C4H4N2O10V4Zn (Cmcm): calculated and measured properties

Volume
- calculated, r²SCAN+rVV10: 11.27 Å³/atom
- experiment: 11.54 Å³/atom (223 K, diffraction)